Computed values

hcp Hf in P63/mmc, at 2 GPa / PBEsol / cell volume per atom: 21 Å^3/atom; vs measured: Hf (P63/mmc) at ambient pressure: volume = 22.38 Å³/atom (diffraction)
InB3P4 in I-42m / GFN1-xTB (tight binding) / second-order elastic constant C44: 75.12 GPa / ν (Hill average): 0.278 / empirically estimated Vickers hardness: 9.435 GPa / longitudinal sound velocity v_l (polycrystalline): 7.408 km/s / polycrystalline shear wave velocity: 4.105 km/s / Debye temperature from elastic wave velocities: 549.9 K
zinc-blende CdSe in F-43m / RPBE / harmonic mean of the directional hole effective masses: 0.167 mₑ; vs measured: CdSe (P63mc): hole mass = 0.6 m_e
L12 YIn3, -1.5% (001) biaxial strain / PET-OMat-S (machine-learned potential) / E_strain: 2.033 meV atom⁻¹ / average of the two in-plane principal stresses (tension taken as positive): -0.956 GPa
cubic magnesium silicide, -2.25% strain applied along the [110] axis / PBEsol / bulk elastic modulus: 60 GPa; vs measured: unstrained Mg2Si (Fm-3m): bulk modulus = 55 GPa
WMoSi (tungsten molybdenum silicide) in F-43m, No. 216, at the lattice parameters of WRuSi / PW91 / density of states within about 0.2 eV of the Fermi energy: 0.696 states/eV per atom / average v_F: 5.301 10⁵ m/s
delafossite copper gallium oxide in R-3m, No. 166 / PBEsol (remark: doubtful) / κ_L,c(300 K): 41.29 W/m·K
TaTiMo2 in P2/m, on the lattice of TaWMo2 / PBEsol / ρ(300 K): 20 μΩ·cm